First-principles data

Q: What does PBEsol give for a (110) film of Ac (about 10 Å thick)?
A: The lattice constant a is 3.910 Å, the lattice constant b is 5.530 Å, the nearest-neighbor distance averaged over all atoms is 3.818 Å and the thickness t measured between outermost atomic centres is 7.625 Å.

Task: estimate the PBE result for α-GeTe in #160.
Answer: lattice constant a 4.226 Å, mass density 5.903 g/cc, nearest-neighbor distance averaged over all atoms 2.851 Å and minimum distance between any two atoms 2.851 Å
Experimentally, GeTe (R3m) has a = 4.164, c = 10.69 Å (rhombohedral, 298 K, hexagonal axes) and a density of 6.14 g/cm³.

Q: What does rVV10 give for Ge4S2TeSe in #6?
A: The lattice constant a is 4.590 Å, the lattice constant b is 3.923 Å and the lattice parameter c is 11.12 Å.

Q: What does PBE give for F on the O site (site 4 of 4) in Ba2SrHf3O9 in #65 (1 out of 18)?
A: The lattice constant a is 5.932 Å, the lattice constant b is 17.77 Å, the lattice parameter c is 4.201 Å, the mean distance between the dopant and its 2 nearest neighbours is 2.260 Å and the ΔV_atom/V_atom is 0.536 %.

Task: estimate the PBEsol result for Ca3MnO4 in C2/m (under +0.5% of biaxial strain in the (010) plane ({110} on the underlying cubic axes)).
Answer: lattice constant a 10.98 Å, lattice constant b 3.304 Å and lattice parameter c 5.771 Å

Task: estimate the PBEsol result for Hf on the Ta site in ScTaO4 in #7 (1 out of 4).
Answer: lattice constant a 5.077 Å, lattice constant b 5.062 Å, lattice parameter c 5.176 Å, mean distance between the dopant and its 7 nearest neighbours 2.126 Å and ΔV_atom/V_atom 1.611 %

Task: estimate the PBEsol result for cubic ZnTe.
Answer: lattice constant a 6.057 Å
Experimentally, ZnTe (F-43m) has a = 6.104 Å (cubic, 300 K).

Q: What does r2SCAN give for SrHBr in #129?
A: The lattice constant a is 4.225 Å and the lattice parameter c is 7.327 Å.
Experimentally, SrHBr (P4/nmm) has a = 4.226 Å (powder, Guinier X-ray diffraction).

Q: What does PBE give for F on the O site (next to 1 Sn) in Pb2TiSnO6 in #107 (16.7% F doping)?
A: The lattice constant a is 5.566 Å, the lattice parameter c is 10.52 Å, the average distance from the dopant site to its nearest neighbor is 2.262 Å and the ΔV_atom/V_atom is 9.305 %.

Task: estimate the PBEsol result for Zn4Te3Se in P-43m.
Answer: lattice constant a 5.964 Å, mass density 5.662 g/cc, nearest-neighbor distance averaged over all atoms 2.535 Å and mean interatomic distance between tellurium and its 4 nearest neighbouring atoms 2.616 Å

Task: estimate the PBEsol result for Mo6SbS8 in #148.
Answer: lattice constant a 9.081 Å and lattice parameter c 11.16 Å

Task: estimate the r2SCAN result for C on the N site (site 2 of 2) in YSc2N3 in #15 (5.56% C doping).
Answer: lattice constant a 5.702 Å, lattice constant b 9.903 Å, lattice parameter c 5.688 Å, mean distance between the dopant and its 6 nearest neighbours 2.353 Å and ΔV_atom/V_atom 0.612 %